DFT results

At the SCAN level, Mg$_{14}$MnGa (P-6m2) shows a density of states within about 0.4 eV of the Fermi level of 0.369 states/eV per atom, a spin polarisation near the Fermi level of -14.56 % and a largest spin moment on one atom of 4.127 μB.
At the r²SCAN+SOC level, the $\mathrm{Al_{In}}$ defect (site 1 of 2) in Ag$_2$In (P-62m) (1 of 9 replaced) (remark: doubtful: it includes the strain energy of another functional's geometry) shows a substitution energy of -0.04 eV.
At the HSE06 hybrid DFT level, the $\mathrm{In_{Cr}}^{×}$ defect in InCrFBr$_2$ (P4/mmm) (supercell size: 30 atoms) shows a net spin moment of the cell of 19.51 μB and a largest spin moment on one atom of 3.219 μB.
At the r2SCAN meta-GGA level, Sr$_5$Ga$_2$ (C2/c) shows a formation energy of -0.28 eV per atom.
According to SevenNet-l3i5 (machine-learned potential), the $\mathrm{V_{P}}^{×}$ defect (next to 4 Hf and 5 Ti) in HfTi$_3$P$_2$ (I4mm) (30-atom simulation cell, with respect to the elemental phases) has a formation energy of 4.29 eV.
According to r2SCAN meta-GGA, the $\mathrm{V_{Ga}}^{×}$ defect in Sr$_3$TaGa$_2$O$_9$ (P-3m1) (supercell size: 30 atoms) has a density of states within about 0.4 eV of the Fermi level of 0.723 states/eV per atom.
According to SevenNet-0 (machine-learned potential), Cu substituting for Mn in MnIr3 (P-6m2) (1 in 9) has a substitution energy of 1.12 eV.
At the BEEF-vdW level, CoRhNi$_2$Cu$_3$ (P2$_1$/m) (remark: doubtful: it includes the strain energy of another functional's geometry) shows an energy of mixing from Co2Ni2Cu3 and Rh2Ni2Cu3 in the R-3m structure of -2.042 meV/atom.
At the r²SCAN+SOC level, the (11-20) surface of Ga3Al2PSb4 (R3m) (8.5 Å film) shows an ionization energy of 4.99 eV.
According to HSE06 hybrid DFT, the $\mathrm{Ge_{Bi}}$ defect (4-fold site) in Ba$_2$Pd$_4$SbBi$_3$ (C222) (1 of 9 replaced) has a substitution energy of 0.01 eV.
At the HSE06 hybrid DFT level, LaAuS2 (Pmma) shows a lattice constant a of 5.961 Å, a lattice constant b of 5.855 Å, a lattice constant c of 5.834 Å, a density of 6.524 g/cm³, a mean distance to the nearest neighbour of 2.624 Å and a shortest distance between two atoms of 2.331 Å.
According to HSE06 hybrid DFT, the (110) surface of V3W5 (P4/mmm) (6.5 Å film) has a density of states within about 0.2 eV of the Fermi level of 0.768 states/eV per atom.
According to r²SCAN+SOC, a La atom occupying a Sr lattice site in strontium titanium aluminum oxide Sr₂TiAlO₆ (Fm-3m) (site fraction 1/8) has a density of states within about 0.4 eV of the Fermi level of 0.399 states/eV per atom.
According to DFT (PBEsol), the Sr$_3$Ir$_2$Ga$_4$(010) surface (C2/m) (film 4.5 angstroms in thickness) has a mean distance to the nearest neighbour of 2.630 Å, a distance between the film's outermost nuclei of 2.767 Å and a shortest distance between two atoms of 2.358 Å.
Experiment gives ZrPt3 (Pm-3m) a volume of 15.88 Å³/atom (diffraction). At the EAM (force field) level, L12 ZrPt$_3$ shows a volume of 17.5 Å³ per atom.
According to HSE06 hybrid DFT, the Cd$_2$Hg$_2$ZnSe$_5$(100) surface (I-4m2) (film 4.2 angstroms in thickness) has a mean distance to the nearest neighbour of 2.524 Å, a distance between the film's outermost nuclei of 2.691 Å and a shortest distance between two atoms of 2.379 Å.